Compound & Space group & Case & Method & Remark & Result & observed \\
\hline
SiSe$_{2}$ & No. 72 & under uniaxial strain of -1.5% in the [100] direction & HSE06+D3 & - & volume 29.8 Å³/atom & unstrained SiSe2 (Ibam): volume = 28.28 Å³/atom (diffraction) \\
Sc$_{2}$MnTeO$_{8}$ & No. 65 & AFM, alternating (110) planes & TPSSh & - & net moment 0.00 μB/atom & - \\
CrFe$_{6}$Ni$_{7}$ intermetallic & No. 123 & pressure: 1.5 GPa & DFT (r2SCAN) & - & lattice constant a 2.490 Å; lattice constant c 24.89 Å; density 8.585 g/cm³; mean distance to the nearest neighbour 2.490 Å; mean distance from the Cr site to its 12 nearest neighbours 2.494 Å & - \\
magnesium lanthanum germanide Mg$_{4}$LaGe$_{3}$ & No. 123 & - & PET-OMat-S (machine-learned potential) & without LO-TO splitting & top optical phonon 275 cm-1 & - \\